DFT results

Task: estimate the hybrid DFT (HSE06) result for a Bi_Cd center in orthorhombic ZrCdRbF7 in Cmcm, no. 63 (1/4 substitution).
Answer: theoretical largest gap near EF 4.351 eV, theoretical HOMO-LUMO gap 2.127 eV, total spin magnetic moment of the cell 1 μB and maximum site-projected spin moment 0.246 μB

Task: estimate the DD-RSH-CAM result for SrCuTaS4 in P21/m.
Answer: theoretical largest gap near EF 4.011 eV and theoretical HOMO-LUMO gap 4.011 eV

Task: estimate the hybrid DFT (HSE06) result for Mg2AgInS4 in Cm.
Answer: theoretical largest gap near EF 1.736 eV and theoretical HOMO-LUMO gap 1.736 eV

Task: estimate the hybrid DFT (HSE06) result for a W_Hf center in cubic Hf3N4 in I-43d, no. 220 (1/12 substitution).
Answer: theoretical largest gap near EF 0.818 eV and theoretical HOMO-LUMO gap 0.447 eV
Experiment gives undoped Hf3N4 (cubic Th3P4 type, I-43d) a band gap of 1.8 eV (nearly direct; spectroscopy combined with theory, soft X-ray spectroscopy).

Q: What does hybrid DFT (HSE06) give for rhombohedral Ge2Bi2STe4 in R3m, no. 160?
A: The theoretical largest gap near EF is 0.911 eV and the theoretical HOMO-LUMO gap is 0.911 eV.

Q: What does DFT-PBEsol give for a neutral Na-on-La antisite (site 1 of 2) in NaLa2NbO6 in R3 (30-atom cell)?
A: The theoretical largest gap near EF is 2.812 eV and the theoretical HOMO-LUMO gap is 0.000 eV.

Q: What does hybrid DFT (HSE06) give for an In_Sn center (site 2 of 2) in monoclinic Sn4Ca3SrO12 in Pm, no. 6 (1/8 substitution)?
A: The theoretical largest gap near EF is 3.449 eV, the theoretical HOMO-LUMO gap is 0.198 eV, the total spin magnetic moment of the cell is 1 μB and the maximum site-projected spin moment is 0.394 μB.

Q: What does DD-RSH-CAM give for a V_Br (q = 0) center in cubic ordered NaBr0.25I0.75 in Pm-3m, no. 221 (32-site supercell)?
A: The theoretical largest gap near EF is 4.124 eV, the theoretical HOMO-LUMO gap is 1.244 eV, the total spin magnetic moment of the cell is 1 μB and the maximum site-projected spin moment is 0.008 μB.

Q: What does hybrid DFT (HSE06) give for a Cl_Br (q = 0) center in tetragonal Cs2BrClF2 in I4mm, no. 107 (30-site supercell)?
A: The theoretical largest gap near EF is 4.298 eV and the theoretical HOMO-LUMO gap is 4.298 eV.

Task: estimate the r2SCAN-L result for monoclinic GdH2O2Cl in P21/m, no. 11.
Answer: theoretical largest gap near EF 3.510 eV and theoretical HOMO-LUMO gap 3.510 eV

Q: What does hybrid DFT (HSE06) give for rhombohedral BeK4P2 in R-3m, no. 166?
A: The theoretical largest gap near EF is 1.809 eV and the theoretical HOMO-LUMO gap is 1.809 eV.

Task: estimate the optB88-vdW result for Sn substituting for As (6-fold site) in Sr2CdAs2 in Cmc21 (1 in 12) (remark: doubtful: the moment doesn't fit the electron count, so bands are partly filled on this k-mesh).
Answer: theoretical largest gap near EF 0.375 eV and theoretical HOMO-LUMO gap 0.000 eV

Q: What does DD-RSH-CAM give for a Pt_Li center (10-fold site) in tetragonal Li4OBr2 in I4/mmm, no. 139 (1/36 substitution) (remark: doubtful)?
A: The theoretical largest gap near EF is 3.861 eV.

Q: What does DFT (r2SCAN) give for P substituting for O (site 1 of 4) in BaH2Cu3V2O10 in C2/m (1 in 20) (remark: not the ground state)?
A: The theoretical largest gap near EF is 0.717 eV and the theoretical HOMO-LUMO gap is 0.242 eV.

Q: What does DFT (r2SCAN) give for In substituting for Cd (site 2 of 2) in Cd2HgS3 in P63mc (1 in 12)?
A: The theoretical largest gap near EF is 0.631 eV and the theoretical HOMO-LUMO gap is 0.000 eV.

Q: What does DFT (r2SCAN) give for an Ag_Cd center in rhombohedral CdUO4 (1/4 substitution)?
A: The theoretical largest gap near EF is 1.123 eV and the theoretical HOMO-LUMO gap is 0.651 eV.

Q: What does hybrid DFT (HSE06) give for monoclinic ordered Mg0.75Zn0.25O in C2/m, no. 12?
A: The theoretical largest gap near EF is 4.169 eV and the theoretical HOMO-LUMO gap is 4.169 eV.

Q: What does hybrid DFT (HSE06) give for a Sc_V center in orthorhombic VInO4 (1/6 substitution)?
A: The theoretical largest gap near EF is 2.753 eV, the theoretical HOMO-LUMO gap is 2.753 eV, the total spin magnetic moment of the cell is 2 μB and the maximum site-projected spin moment is 0.849 μB.

Task: estimate the DFT-PBEsol result for an As_Zn center (site 2 of 2) in 4H-ZnS (1/16 substitution).
Answer: theoretical largest gap near EF 1.199 eV and theoretical HOMO-LUMO gap 0.000 eV
Measurements on undoped ZnS (4H, P63mc) find a band gap of 3.85 eV.

Q: What does B1WC give for Te substituting for Br in Sc2S2BrI in Pmm2 (1 in 4) (remark: doubtful)?
A: The theoretical largest gap near EF is 1.253 eV.

Task: estimate the vdW-DF2 result for a Si_P center (next to 1 Al and 3 Ga) in trigonal Al2GaPAs2 in P3m1, no. 156 (1/8 substitution).
Answer: theoretical largest gap near EF 1.079 eV and theoretical HOMO-LUMO gap 0.000 eV

Q: What does hybrid DFT (HSE06) give for a Si_B center in hexagonal Tl3BO3 in P63/m, no. 176 (1/4 substitution)?
A: The theoretical largest gap near EF is 1.456 eV and the theoretical HOMO-LUMO gap is 0.000 eV.

Task: estimate the DD-RSH-CAM result for a Se_Ge center in CdGeP2 chalcopyrite (1/8 substitution).
Answer: theoretical largest gap near EF 0.922 eV and theoretical HOMO-LUMO gap 0.922 eV
Measurements on undoped CdGeP2 (I-42d) find a band gap of 1.8 eV (0 K).

Q: What does hybrid DFT (HSE06) give for a vanadium substitutional on Cr in tetragonal CrOF3 in P41, no. 76 (1/8 substitution)?
A: The theoretical largest gap near EF is 4.113 eV, the theoretical HOMO-LUMO gap is 4.113 eV, the total spin magnetic moment of the cell is 7 μB and the maximum site-projected spin moment is 0.940 μB.

Task: estimate the DSH result for an In_Ca center (site 3 of 3) in CaSiO3-walstromite (1/6 substitution) (remark: doubtful).
Answer: theoretical largest gap near EF 3.079 eV

Q: What does GW (G₀W₀@r2SCAN) give for a Sc_Au (q = 0) center (site 1 of 2) in orthorhombic AuScO3 in Cmmm, no. 65 (30-site supercell)?
A: The theoretical largest gap near EF is 3.154 eV and the theoretical HOMO-LUMO gap is 3.154 eV.

Q: What does DFT-PBEsol give for a neutral Ar interstitial in CaMnF6 in P312 (24-atom cell)?
A: The theoretical largest gap near EF is 2.298 eV and the theoretical HOMO-LUMO gap is 2.298 eV.

Task: estimate the DFT-PBEsol result for a P_S center in orthorhombic ordered MgS0.25Te0.75 in Pmm2, no. 25 (1/4 substitution).
Answer: theoretical largest gap near EF 1.597 eV and theoretical HOMO-LUMO gap 0.051 eV

Q: What does DFT (r2SCAN) give for a V_I (q = 0) center (3-fold site) in rhombohedral AgYNa2I6 in R3, no. 146 (30-site supercell)?
A: The theoretical largest gap near EF is 3.074 eV and the theoretical HOMO-LUMO gap is 0.000 eV.

Task: estimate the hybrid DFT (HSE06) result for a Be_Si center (site 1 of 2) in 4H-SiC (1/36 substitution).
Answer: theoretical largest gap near EF 2.802 eV and theoretical HOMO-LUMO gap 0.000 eV
In experiments on undoped SiC (4H, P63mc), the band gap is 3.2 eV (300 K).

Task: estimate the r2SCAN+rVV10 result for a Pt_Sn (q = 0) center (site 2 of 2) in trigonal PtSn4S10 in P-3m1, no. 164 (45-site supercell).
Answer: theoretical largest gap near EF 1.100 eV and theoretical HOMO-LUMO gap 1.100 eV

Task: estimate the r2SCAN+D3(BJ)-ATM result for orthorhombic SnSr2O4 in Cmce, no. 64.
Answer: theoretical largest gap near EF 3.674 eV and theoretical HOMO-LUMO gap 3.674 eV
When it is measured, the optical gap is 4.6 eV (roughly, at an unstated temperature, by optical absorption).